Computed values

titanium nickel antimonide TiNi$_{2}$Sb [#194], cell parameters taken from HfNi$_{2}$Sb by r2SCAN -> electronic density of states near the Fermi level (within about 0.2 eV) 0.786 states/eV per atom
Si5Ge3Sn2 [R3m] by PBE -> volume 24.2 Å^3/atom
rock-salt SrTe [#225] by PBEsol -> calculated lowest direct bandgap 2.318 eV; vs experiment: smallest direct gap = 3.6 eV (optical spectroscopy)
hafnium vanadium nitride HfVN$_{2}$ [#123] by PBE (remark: not the ground state) -> electronic density of states near the Fermi level (within about 0.2 eV) 0.699 states/eV per atom, average v$_{F}$ 3.636 10⁵ m/s, spin polarization P close to the Fermi level 49.66 %, maximum local spin moment 1.350 Bohr magnetons
zinc-blende InSb [F-43m] by PBEsol -> Vickers hardness predicted by an empirical model 3.164 GPa, speed of sound (longitudinal, polycrystalline) 3.537 km/s, transverse wave speed c$_{T}$ in a polycrystalline solid 1.915 km/s, elastic-constant Debye temperature T$_{D}$ 195.7 K; vs experiment: microindentation hardness = 225 kgf/mm², longitudinal speed of sound = 3.7 km/s, transverse speed of sound = 1.91 km/s (293 K), Debye temperature = 202.5 K (zincblende, from elastic constants, referred to 0 K)
hafnium niobium oxide Hf$_{3}$NbO$_{8}$ [#221], ε$_{biax}$ = +3% in the (001) plane by r2SCAN (remark: doubtful) -> ΔE vs. the undeformed cell 35.44 meV atom⁻¹
tin sulfide SnS$_{2}$ [#227] by PBE+D3(BJ) -> energy relative to the P63mc phase 4.48 meV atom⁻¹
Sn$_{3}$SeTe$_{2}$ [#164] by PBE -> min. optical phonon freq. at Γ (imag. as negative) -25.95 cm^-1
ordered In$_{0.5}$Ga$_{0.5}$Se [#156], ε$_{biax}$ = +1.5% in the (0001) plane by optB88-vdW (remark: doubtful: the gap is so narrow that the bands may be inverted) -> direction-averaged hole mass m$_{h}$ (harmonic mean) 0.121 m_0
G-phase Ti$_{6}$Ni$_{16}$Si$_{7}$ by PBE -> net magnetization 0.00 μ_B/atom
Fe$_{4}$Ni$_{3}$ intermetallic [#71], ε$_{biax}$ = -3.6% in the (001) plane by PBEsol -> longest Ni bond length in the first coordination shell 2.633 angstrom, out-of-plane strain normal to (001) 2.775 %
FeSe [Cmme], +1.5% biaxial strain in the (001) plane, other dimensions held by rev-vdW-DF2 -> net magnetization 0.00 μ_B/atom